formula; symmetry; system; functional; formation enthalpy [eV/atom]; observed
TlVO3·H2O; P21, No. 4; -; DFT-r2SCAN; -1.68; -
Mg2InNbO6; R3, No. 146; -; r2SCAN+rVV10; -2.74; -
spinel Y2CdTe4; -; -; DFT-r2SCAN; -1.36; -
delafossite silver cobalt oxide; R-3m, No. 166; -; r2SCAN+rVV10; -1.04; -
YPt3; P63/mmc, No. 194; -; DFT-r2SCAN; -1.03; YPt3 (Pm-3m): formation enthalpy = -347.6 kJ/mol (direct synthesis calorimetry)
Rh3SbTe3; Cm, No. 8; -; DFT-r2SCAN; -0.42; -
TlPbPO4; Pnma; -; vdW-DF3-opt2; -1.86; -
ilmenite NaBiO3; R-3; -; DFT-PBEsol; -1.21; -
ReMn3Os2; P4/mmm; -; DFT-r2SCAN; 0.00; -
K2SrBr4; I-42d, No. 122; -; DFT-r2SCAN; -2.16; -
La2MgNi2; P4/mbm, No. 127; -; DFT-r2SCAN; -0.25; -
Cu2Al2SeS3; Cmm2; -; HSE06+D3; -0.90; -
YSeCl; Pmmn, No. 59; -; r2SCAN+rVV10; -2.41; -
Mn3GaAl5Ge; Cmcm, No. 63; -; DFT-r2SCAN; -0.17; -
Nd4CdS5F4; P4/nmm; -; r2SCANh; -3.03; -
Sc2MnRh5B2; P4/mbm, No. 127; -; DFT-r2SCAN; -0.86; -
ScH3; Fm-3m; -; r2SCAN+rVV10; -0.52; -
Ca4P6N12Te; I-43m, No. 217; -; DFT-PBEsol; -1.04; -
Pt3AgB; P3m1, No. 156; -; DFT-PBE; -0.12; -
ZnSnCl6; P312, No. 149; -; r2SCAN+rVV10; -1.21; -
Fe6SiP2; P-62m; -; DFT-r2SCAN; -0.24; -
BaCo2GeSi; I4mm; -; DFT-r2SCAN; -0.36; -
Nb8P8HS8; Cmmm, No. 65; no spin; DFT-r2SCAN; -0.80; -
Pa3PbB; Pm-3m, No. 221; -; r2SCAN+rVV10; -0.07; -
NaNbB2O6; P21, No. 4; -; DFT-r2SCAN; -2.65; -
KLiO; Cmce; -; DFT-r2SCAN; -1.57; -
ScFeSi; Pnma, No. 62; -; DFT-r2SCAN; -0.61; -
BiRu2Mo4Se8; P-1; -; r2SCAN+rVV10; -0.49; -
LiTm2AsS2; P63/mmc, No. 194; -; DFT-r2SCAN; -1.98; -
ordered AuI0.5Cl0.5; Cmme, No. 67; -; r2SCAN+rVV10; -0.16; -
Ca2AgSi; C2/m, No. 12; -; DFT-r2SCAN; -0.42; -
GdRhSi3; I4mm; -; DFT-r2SCAN; -0.80; -